Calculated properties

## CoNi3Si8 (Cmmm), +2.25% shear strain between [100] and [001]
PBEsol results
electronic density of states near the Fermi level (within about 0.4 eV): 0.194 states/eV per atom
energy relative to the unstrained structure: 1.066 meV atom⁻¹
stress in shear: 1.089 GPa

## GaIn3Te4 (I422, tetragonal), (110) biaxial strain, ε∥ = +3%, ε⊥ = 0
PET-MAD-S 1.6 (machine-learned potential) results
energy relative to the unstrained structure: 9.803 meV atom⁻¹
average in-plane normal stress (+ tensile, − compressive): 1.512 GPa

## ZrPCl (P3m1, trigonal), (0001) plane strained biaxially by -2.4%
r2SCAN+rVV10 results
atomic volume: 23 Å³/atom

## Te (tellurium) (P3121, trigonal)
LDA results
atomic volume: 31 Å³/atom
experimental value: volume = 34.00 Å³/atom (diffraction)

## V3O4 (Fd-3m), -2.4% biaxial strain in the (001) plane
MS2 results
electronic density of states near the Fermi level (within about 0.4 eV): 0.304 states/eV per atom
spin polarization near the Fermi level: 98.21 %
maximum site-projected spin moment: 2.219 μB
energy relative to the unstrained structure: -11.20 meV atom⁻¹
average in-plane normal stress (+ tensile, − compressive): -1.754 GPa

## Ga4TeSeS2 (Fmm2, orthorhombic), ε_[001] = -1.5%, uniaxial
r2SCAN results
energy relative to the unstrained structure: 0.592 meV atom⁻¹
uniaxial stress (tension positive): -0.378 GPa

## W3NbS4Se4 (Pm, monoclinic)
PBE results
remark: doubtful: it includes the strain energy of another functional's geometry
formation enthalpy: -0.8 eV/atom

## CaMgF4 (Cmmm), +2.4% uniaxial strain along [100]
PBE results
frequency of the lowest Γ-point optical mode (negative values denote imaginary frequencies): 75.86 cm⁻¹
direction-averaged optical dielectric constant: 2.039
long-wavelength index of refraction (isotropic average): 1.428

## TiSiC2 (R3m, rhombohedral), ε_[0001] = -0.8%, uniaxial
PBEsol results
calculated minimum direct band gap: 1.377 eV

## GaInSeTe (Ima2, orthorhombic), (001) plane strained biaxially by +0.75%
r2SCAN results
energy relative to the unstrained structure: 0.491 meV atom⁻¹
average in-plane normal stress (+ tensile, − compressive): 0.410 GPa

## Nb2AsP (Cc), +0.8% biaxial strain in the (001) plane
r2SCAN results
energy relative to the unstrained structure: 2.112 meV atom⁻¹
average in-plane normal stress (+ tensile, − compressive): 2.496 GPa

## CsSbF6 (R-3)
SevenNet-l3i5 (machine-learned potential) results
frequency of the lowest Γ-point optical mode (negative values denote imaginary frequencies): 46.76 cm⁻¹

## hcp elemental lithium (P63/mmc, hexagonal), shear strain of +1.8% between the [11-20] and [1-100] directions
RPBE results
calculated bandgap: 0.0 eV
experimental value: unstrained Li (phase not stated): band gap = 0 eV (a metal, no gap)

## HfTiO4 (Pmmm), +2% biaxial strain in the (001) plane
r2SCAN results
remark: doubtful
energy relative to the unstrained structure: 16.04 meV atom⁻¹

## AlGa3Ti4 (Pmmm, orthorhombic)
rev-vdW-DF2 results
remark: doubtful: it includes the strain energy of another functional's geometry
formation enthalpy: -0.5 eV/atom

## CrBr2 (P-1), +1% biaxial strain in the (001) plane
vdW-DF-cx+U results
maximum site-projected spin moment: 3.755 μB